Computed values

Compound	Space group	Case	experiment	Functional	Remark	Result
InAu3O2	Pmma	+2.25% uniaxial strain along [001], other dimensions held	-	rev-vdW-DF2	-	computed band gap Eg 0.00 eV
MnNbSi2	P21	-	-	PET-OMat-S (machine-learned potential)	-	formation energy from the elements -0.35 eV per atom
SrAl₂Si₂	P-3m1, trigonal	-	-	GGA-PBE	-	near-Fermi-level density of states (DOS, window half-width ≈ 0.2 eV) 0.131 states/eV per atom; Drude plasma energy ħω_p averaged over directions 1.643 eV; intraband plasma energy for polarisation parallel to the basal plane 1.885 eV; Drude plasma frequency for light polarized along c 0.998 eV; mean ρ0 × λ over crystal directions 86.24 10⁻¹⁶ Ω m²; ab-plane ρ × λ 67.85 10⁻¹⁶ Ω m²
SbMoN	P4/nmm	-	-	GGA-PBE	-	near-Fermi-level density of states (DOS, window half-width ≈ 0.2 eV) 0.326 states/eV per atom
HfTaO4	P-4m2	-	-	GGA-PBEsol	-	volume per atom 10.5 A^3/atom
Ga₂Al₃Sb₂As₃	R3m, rhombohedral	-	-	GGA-PBE	-	ρ 4.369 g cm⁻³; mean nearest-neighbor separation 2.536 Å; unit-cell edge length a 4.199 Å; lattice constant c 51.42 Å; mean bond length between the Sb site and its 4 nearest neighbours 2.638 Å
AuFeOTe	Cmme, orthorhombic	-2.25% (001) biaxial strain, out-of-plane dimension fixed	-	GGA-PBE	-	mean nearest-neighbor separation 2.403 Å; minimum first-shell distance around Te 2.894 Å; longest Te–X distance (X = first-shell neighbor) 2.894 Å
AgCo₃	Pmmm, orthorhombic	lattice fixed to that of FeCo₃	-	GGA-PBEsol	-	magnetic moment 1.16 μ_B/atom
CsVS₂O₆	Cc, monoclinic	-	-	PBE+U	-	unit-cell edge length a 5.334 Å; lattice parameter b 9.183 Å; lattice constant c 14.39 Å; conventional unit cell angle β 90.80 degrees
Fe₂Co₂PtNi	Amm2, orthorhombic	+2.4% (010) biaxial strain, out-of-plane dimension fixed	-	GGA-PBEsol	-	magnetic moment 1.63 μ_B/atom
cuprostibite (Cu₂Sb)	-	-	band gap = 0 eV (a metal, no gap)	MS2	-	computed band gap Eg 0.00 eV
h-WO₃	P6/mmm, hexagonal	-	a = 7.298, c = 3.899 Å (powder, diffraction); WO3 (P21/c): density = 7.16 g/cm³	GGA-PBE	-	ρ 6.251 g cm⁻³; mean nearest-neighbor separation 1.919 Å; unit-cell edge length a 7.459 Å; lattice constant c 3.834 Å; minimum W–neighbor distance d_min 1.917 Å
CdCoO2	R-3m	-3.6% biaxial strain in the (11-20) plane	-	MACE-MPA-0 (machine-learned potential)	-	volume per atom 11.4 A^3/atom
SiC	C2/c, monoclinic	-	-	r²SCAN	doubtful: the cells may differ in a second way, such as a distortion that only some of them made, so their differences needn't come from the stated change	near-Fermi-level density of states (DOS, window half-width ≈ 0.2 eV) 0.084 states/eV per atom
TiTaSi4	C2/m	+1% biaxial strain in the (001) plane	-	GGA-PBE	-	computed band gap Eg 0.00 eV
Ni8SiGe3	P-6m2	-	-	GGA-PBEsol	doubtful: it includes the strain energy of another functional's geometry	formation energy from the elements -0.38 eV per atom
HgBiO₂	P6₃/mmc, hexagonal	-	-	PBE+D3(BJ)	doubtful: it includes the strain energy of another functional's geometry	formation energy from the elements -0.62 eV per atom
Zn₂CdPb	F-43m, cubic	-	-	r²SCAN	doubtful	volume per atom 21.7 A^3/atom
Ba₂LaSbO₆	R-3, rhombohedral	(0001)-plane biaxial strain: +1%	-	LDA	-	ΔE vs. the undeformed cell 2.010 meV atom⁻¹; mean in-plane normal stress in the tension-positive convention 2.239 GPa
Ga₄NP₂As	R3m, rhombohedral	-	-	GGA-PBE	-	volume per atom 19.2 A^3/atom
SbTaAs2Cl2	P3m1	at 4 GPa	-	LDA	-	near-Fermi-level density of states (DOS, window half-width ≈ 0.2 eV) 0.757 states/eV per atom
MnCo₇	P4/mmm, tetragonal	(001)-plane biaxial strain: +2%	-	MEAM (force field)	-	volume per atom 11.2 A^3/atom
CuAlOSe	R3m, rhombohedral	-	-	GGA-PBE	-	formation energy from the elements -0.93 eV per atom
SnS₂	-	atomically thin sheet, biaxial in-plane strain ε = +4%	-	TPSS	-	CBM effective mass 0.42 m_0